Simulation summary

According to HSE06@PBE, the (11-20) ordered Cs0.5Na0.5Cl surface (R-3m) (11.1 Å thick layer) has an ionization energy of 6.63 eV. According to PBE0@PBE, a nanosheet of alpha-GeSe (Pnma) (thickness of 4 layers) has a CBM depth below vacuum of 3.22 eV. When GeSe (Pnma) is measured, the electron affinity is 4.27 eV (ionisation energy less the band gap).